Computed values

Compound & Symmetry & Method & V/N [Å^3/atom] & observed \\
\hline
V2WIr3 & P4/mmm & r2SCAN & 14.1 & - \\
Ti3Co2Ni & P4/mmm & r2SCAN & 13.3 & - \\
CrNiPt2 & Pmmm & r2SCAN & 13.7 & - \\
FePdTe4 & P2/m & r2SCAN+rVV10 & 24.6 & - \\
NiPdAu & P4/nmm & r2SCAN & 14.4 & - \\
Zn3Ni2Mn4O12 & C2/c & r2SCAN+U & 10.3 & - \\
tantalum diantimonide & I4/mcm & r2SCAN & 22.1 & - \\
Ba$_2$BiCu$_2$S$_5$ & C2/m & r2SCAN & 23.7 & - \\
C$_{12}$H$_{12}$BN$_8$Tl & P$\bar{1}$ & r2SCAN+rVV10 & 10.2 & - \\
Ti2MnCo3 & P63/mmc & r2SCAN & 12.8 & - \\
Li3In3RhO8 & R-3m & r2SCAN & 11.3 & - \\
K$_2$Na$_2$P$_4$O$_{12}$·2H$_2$O & P$\bar{1}$ & r2SCAN & 12.8 & volume 12.99 Å³/atom (diffraction) \\
Ba2MgAl2As4 & C2/m & r2SCAN+rVV10 & 25.4 & - \\
calcium manganese oxide & I4/mcm & r2SCAN+U & 10.3 & - \\
CaPt$_2$Al$_2$ & I4/mmm & r2SCAN & 18.7 & - \\
MnPtGa & P-62m & r2SCAN & 15.1 & MnPtGa (P63/mmc): volume 15.08 Å³/atom (diffraction) \\
Ba$_3$Te & R$\bar{3}$m & r2SCAN+rVV10 & 58.3 & - \\
double perovskite La$_2$ZnPtO$_6$ & - & r2SCAN & 12.6 & - \\
Ni3PdGa3Al & R3 & r2SCAN & 12.8 & - \\
Sr$_3$In$_2$GeSi & Imm2 & r2SCAN & 30.4 & - \\
HfGa$_2$Al & P4/mmm & r2SCAN & 16.7 & - \\
Ti$_6$FeSn$_2$ & P$\bar{6}$2m & r2SCAN & 17.5 & - \\
Mg$_2$CuZn$_3$ & P6$_3$/mmc & r2SCAN & 15.4 & - \\
Sr$_3$ScRu$_2$O$_9$ & P2$_1$/c & r2SCAN & 12.5 & - \\